{"compound": "Ge2BiGaS5", "space_group": "P3m1", "method": "rev-vdW-DF2", "volume per atom [Å³/atom]": 21.2}
{"compound": "ZrCl4", "space_group": "P2/c", "system": "+1.5% biaxial strain in the (010) plane", "method": "PET-OMat-S+D3(BJ) (machine-learned potential)", "volume per atom [Å³/atom]": 28.2, "expt.": "unstrained ZrCl4 (P2/c): volume = 27.82 Å³/atom (diffraction)"}
{"compound": "wurtzite aluminum nitride", "method": "PET-MAD-S 1.6 (machine-learned potential)", "volume per atom [Å³/atom]": 10.4, "expt.": "volume = 10.43 Å³/atom (diffraction)"}
{"compound": "LaIrGe", "space_group": "I4_1md", "system": "+1.6% uniaxial strain along [001]", "method": "PET-OMat-S (machine-learned potential)", "volume per atom [Å³/atom]": 23.1}
{"compound": "VMoN2", "space_group": "P3m1", "system": "P3m1 order with 19% unlike pairs", "method": "PET-MAD-S 1.6 (machine-learned potential)", "volume per atom [Å³/atom]": 9.3}
{"compound": "InGa2Sb3", "space_group": "P3m1", "method": "DFT-PBEsol", "volume per atom [Å³/atom]": 30.5}
{"compound": "Ba2ZrTiO6", "space_group": "Fm-3m", "method": "PET-OMAD-S (machine-learned potential)", "volume per atom [Å³/atom]": 13.5}
{"compound": "antifluorite rubidium sulfide", "system": "-1% biaxial strain in the (001) plane", "method": "DFT-r2SCAN", "volume per atom [Å³/atom]": 38.7, "expt.": "unstrained Rb2S (Fm-3m): volume = 37.31 Å³/atom (diffraction)"}
{"compound": "CuSn3O4", "space_group": "P4mm", "system": "+2% biaxial strain in the (001) plane", "method": "vdW-DF-cx", "volume per atom [Å³/atom]": 16.7}
{"compound": "Co3NiSi4", "space_group": "R3", "method": "PET-OMat-S (machine-learned potential)", "volume per atom [Å³/atom]": 11.0}
{"compound": "TaNbC2", "space_group": "P4/mmm", "method": "PET-MAD-S 1.6 (machine-learned potential)", "volume per atom [Å³/atom]": 11.2}
{"compound": "FeCo3", "space_group": "P4/mmm", "system": "+2% biaxial strain in the (001) plane", "method": "MACE-MPA-0 (machine-learned potential)", "remark": "doubtful: it relaxed to a cell whose proportions differ from the given one's by over 8%", "volume per atom [Å³/atom]": 11.4}
{"compound": "GeSiCSn", "space_group": "Cm", "system": "+1.5% biaxial strain in the (001) plane", "method": "PET-MAD-S 1.6 (machine-learned potential)", "volume per atom [Å³/atom]": 18.6}
{"compound": "Pt6GeSi2", "space_group": "P-62m", "system": "+1% biaxial strain in the (0001) plane", "method": "DFT-PBE", "volume per atom [Å³/atom]": 15.3}
{"compound": "Ge7Si3", "space_group": "R3m", "system": "-3% biaxial strain in the (0001) plane", "method": "PET-MAD-S 1.6 (machine-learned potential)", "volume per atom [Å³/atom]": 21.0}
{"compound": "Sr2TiSnO6", "space_group": "I4/m", "method": "PBE+U", "volume per atom [Å³/atom]": 13.2}
{"compound": "Pb3CdSe4", "space_group": "C2/m", "system": "+1.5% biaxial strain in the (100) plane", "method": "DFT-PBEsol", "volume per atom [Å³/atom]": 27.2}
{"compound": "YSc2In2N5", "space_group": "Imm2", "system": "+1.6% biaxial strain in the (001) plane", "method": "DFT-PBE", "volume per atom [Å³/atom]": 13.2}
{"compound": "Ga4Se3S", "space_group": "P-6m2", "method": "PBE+D3(BJ)", "volume per atom [Å³/atom]": 23.6}
{"compound": "BaVO2S", "space_group": "Pmm2", "system": "+1.5% uniaxial strain along [010]", "method": "DFT-PBEsol", "volume per atom [Å³/atom]": 17.0}
{"compound": "KNi4Ga2", "space_group": "I4/mcm", "method": "DFT-PBE", "volume per atom [Å³/atom]": 15.4}
{"compound": "In2GaTe3", "space_group": "Immm", "method": "DFT-PBE", "volume per atom [Å³/atom]": 29.3}
{"compound": "LuBa2Cu3O6", "space_group": "P4/mmm", "system": "+2% biaxial strain in the (110) plane", "method": "PET-OMat-S (machine-learned potential)", "volume per atom [Å³/atom]": 15.5, "expt.": "unstrained LuBa2Cu3O6 (P4/mmm): volume = 14.55 Å³/atom (diffraction)"}
{"compound": "Na2FeGaF7", "space_group": "Imma", "method": "PBE+U", "volume per atom [Å³/atom]": 13.4}
{"compound": "rocksalt tin(II) telluride", "method": "SevenNet-0 (machine-learned potential)", "volume per atom [Å³/atom]": 32.9, "expt.": "volume = 31.11 Å³/atom (diffraction)"}
{"compound": "tantalum disilicide", "space_group": "I4/mmm", "method": "PET-OMAD-S (machine-learned potential)", "volume per atom [Å³/atom]": 14.4, "expt.": "TaSi2 (P6422): volume = 14.47 Å³/atom (diffraction)"}
{"compound": "Zr4Co7Ge6", "space_group": "Im-3m", "system": "+1.5% uniaxial strain along [001]", "method": "DFT-PBE", "volume per atom [Å³/atom]": 14.5}
{"compound": "Sn2SeTe", "space_group": "Amm2", "system": "+1.5% biaxial strain in the (001) plane", "method": "rev-vdW-DF2", "volume per atom [Å³/atom]": 30.3}
{"compound": "NiMn2SnO6", "space_group": "R3", "system": "+1.5% biaxial strain in the (0001) plane", "method": "DFT-PBE", "volume per atom [Å³/atom]": 11.0}
{"compound": "LaSb2FeO6", "space_group": "R3", "system": "at 2.5 GPa", "method": "DFT-PBEsol", "volume per atom [Å³/atom]": 13.8}
{"compound": "rhombohedral indium(III) oxide", "method": "DFT-PBE", "volume per atom [Å³/atom]": 13.3, "expt.": "volume = 12.61 Å³/atom (diffraction)"}
{"compound": "GaAlN2", "space_group": "P3m1", "system": "-0.5% uniaxial strain along [1-100]", "method": "LAK", "volume per atom [Å³/atom]": 11.1}